At the r2SCAN+rVV10 level, HfBePb (space group Cmcm) shows a V/N of 18.5 Å³/atom.
According to DFT (r2SCAN), LuY2Pt (space group Pna2_1) has a net magnetic moment μ of 0.13 μ_B/atom.
At the DFT (PBE) level, the HO–Si(O)(O)–CH2–Si–CH3 dimer shows an E_strain + E_steric of 1.16 eV per dimer and an ionisation energy of 3.99 eV.
According to DFT (r2SCAN), PrThAl4 (space group P6/mmm) has a density ρ of 5.57 g/cc, an E_compound − E_competing phases of 14 meV per atom and an electronic DOS g(E_F) of 0.42 per eV per atom.
At the DFT (r2SCAN) level, ErNiB4 (space group Pbam) shows a V/N of 9.4 Å³/atom. Experimentally, ErNiB4 (I4/mmm) has a volume of 9.97 Å³/atom (diffraction).
At the DFT (r2SCAN) level, CuRhSnS4 (space group Imma) shows a net magnetic moment μ of 0.00 μ_B/atom.
At the PBEsol Born-Oppenheimer dynamics with relativistic knock-on kinematics level, the Tl recoil in GaAs under +1% strain shows a minimum incident electron energy to displace an atom of 485 keV.
According to r2SCAN+rVV10, Na2Lu6Pd5Ag2 (space group I4/mmm) has a V/N of 21.3 Å³/atom.
At the r2SCAN+rVV10 level, the (3 3 1) surface of LiRhBi (space group F-43m) shows a surface energy σ of 0.87 J/m2.
According to DFT (PBE), the (1 1 0) surface of BaPb3 (space group Pm-3m) has a work function Φ of 3.24 eV.
At the VASP (PBEsol with hybrid band edges) level, ZnTe grown at 1000 °C (anion share 0.15) with As at a doping level of 10^19.45 cm⁻³ shows a base-10 logarithm of the hole concentration per cm³ of 19.40, an acceptor ionization energy of 0.0495 eV, a log10 of the compensating charge concentration in cm⁻³ of 18.51 and a solute supersaturation Δμ of -0.0936 eV.
At the DFT (r2SCAN) level, Heusler Co2HfGa shows a highest magnetic moment on any atom of 1.21 Bohr magnetons, a spontaneous magnetization of 0.00 T, a magnitude of the spin polarisation of the Fermi-level density of states of 0.0 % and a ferromagnetic stabilization energy relative to the lowest competing magnetic order of -54 meV per magnetic atom. As measured, Co2HfGa (Fm-3m) has a saturation moment per atom of 0.15 μB.
At the DFT (r2SCAN) level, the (01-13) surface of PbLa2F2 (space group P-3m1) shows a surface energy σ of 0.60 J/m2.
At the DFT code (PBEsol) level, Si: silicon with 3 N and 1 Si added, in charge state +1, structure c4c390 shows an E − E_start of -0.36 eV.
At the HSE06, with the vacuum from r2SCAN level, the (0 0 1) surface of NbWO5Br (space group P2_1) shows a HSE06 ionization potential of 8.04 eV and an EA (HSE06) of 5.26 eV.
At the hybrid DFT (HSE06) level, half-Heusler LuPdSb shows a computed smallest direct gap of 1.11 eV.